Calculated properties

formula, space group, functional, result, experimental value
LaCu2, P6/mmm, rSCAN, cell volume per atom 20.7 Å³/atom, volume = 20.81 Å³/atom (diffraction)
Ag3I2Br, P-6m2, PET-OMAD-S (machine-learned potential), formation energy per atom -0.25 eV atom⁻¹, -